Computed values

## CaCd₂P₂ (P-3m1), (11-20) slab, 8.6 Å film
PBE+D3(BJ) results
ionization potential: 4.31 eV

## Sc₂InN₃ (Immm), (010) slab, 6.9 Å film
r²SCAN results
ionization potential: 4.12 eV

## SnGe₂SeTe₂ (Cm), (010) slab, 6.3 Å film
PBEsol results
ionization potential: 4.67 eV

## La₄S₅O (Cm), (010) slab, 6.4 Å film
PBE results
ionization potential: 4.57 eV

## 3R-molybdenum diselenide, 2D slab, 4 layers
HSE06@PBE results
remark: doubtful
ionization potential: 4.89 eV

## Sc3In2N5 (C2/m), (100) surface, 14.0 Å film
PBEsol results
ionization potential: 3.84 eV

## wurtzite cadmium telluride (P6₃mc), (11-20) slab, 11.5 Å film
SCAN results
ionization potential: 5.57 eV
lab value: CdTe (F-43m): ionisation energy 5.9 eV (sum of gap and electron affinity)

## Zn₅S₃Se₂ (R3m), (11-20) slab, 5.8 Å film
PBEsol results
ionization potential: 5.96 eV

## rutile (titanium dioxide), (100) slab, 4.6 Å film
PBE results
ionization potential: 7.95 eV
lab value: TiO2 (P42/mnm): ionisation energy 8.2 eV ((110) face)

## HgZn₂Te₃ (P3m1), (11-20) slab, 6.6 Å film
HSE06@PBE results
ionization potential: 5.56 eV

## MgCdTe2 (R3m), (11-20) surface, 9.3 Å film
HSE06@PBE results
ionization potential: 6.03 eV

## CsCl-type potassium chloride, (110) slab, 7.9 Å film
r2SCAN+D4 results
ionization potential: 5.81 eV
lab value: KCl (Fm-3m): ionisation energy 8.6 eV (slow-electron absorption)

## GaAlN₂ (P3m1), (11-20) slab, 6.3 Å film
HSE06@PBE results
ionization potential: 6.75 eV

## wurtzite aluminum nitride (P6₃mc), (11-20) slab, 9.4 Å film
LAK results
ionization potential: 6.11 eV
lab value: AlN (P63mc): ionisation energy 9.5 eV (air-exposed epitaxial film, unchanged after sputter and anneal, synchrotron ARUPS)

## WMoSTe3 (Cm), sheet, 1 layer
PBE+D3(BJ) results
remark: doubtful
ionization potential: 5.09 eV

## MgZnO₂ (R-3m), (11-20) slab, 9.0 Å film
PBE0@PBE results
ionization potential: 6.61 eV

## TlGaSeTe (P4/mbm), (100) slab, 12.7 Å film
PW91 results
ionization potential: 5.44 eV

## zinc-blende aluminum arsenide, (110) slab, 6.0 Å film
MS2 results
ionization potential: 5.58 eV
lab value: AlAs (F-43m): ionisation energy 6 eV

## cuprite (cuprous oxide), (111) slab, 5.0 Å film
HSE03 results
ionization potential: 5.95 eV
lab value: ionisation energy 5.62 eV (cuprite, simple cubic, (111) face, 300 K, photoemission with 6 eV laser light)

## gallium selenide, 2D slab
PBEsol results
ionization potential: 5.53 eV

## InGaSe2 (P-3m1), sheet, 2 layers
PBE+D3(BJ) results
ionization potential: 5.69 eV

## ZrTiSn₂S₈, 2D slab
HSE06 results
ionization potential: 7.10 eV

## fluorite-type SrCl2 (Fm-3m), (111) surface, 16.0 Å film
PBE+D4 results
ionization potential: 7.25 eV

## TiSnS4 (Imma), (110) surface, 12.5 Å film
HSE06 results
ionization potential: 6.57 eV

## ilmenite potassium metaantimonate, (11-20) slab, 11.0 Å film
PBE results
ionization potential: 6.27 eV

## Al₂PAs (P3m1), (11-20) slab, 3.9 Å film
LDA results
ionization potential: 6.02 eV

## SnGe₃ (C2/m), (001) slab, 14.3 Å film, hydrogen-capped
vdW-DF results
ionization potential: 4.53 eV

## rock-salt rubidium chloride, (001) slab, 10.0 Å film
r²SCAN results
ionization potential: 6.31 eV

## KAgSiO3 (C2/c), (001) surface, 5.0 Å film
PBE0@PBE results
ionization potential: 5.99 eV

## wurtzite CuCl (P63mc), (11-20) surface, 5.7 Å film
PBE results
ionization potential: 5.54 eV

## PbCdSeTe (R3m), (11-20) slab, 4.3 Å film
r2SCAN+rVV10 results
ionization potential: 5.26 eV

## wurtzite indium arsenide (P6₃mc), (10-10) slab, 3.7 Å film
PBEsol results
ionization potential: 5.08 eV
lab value: InAs (F-43m): ionisation energy 5.3 eV (photoemission threshold)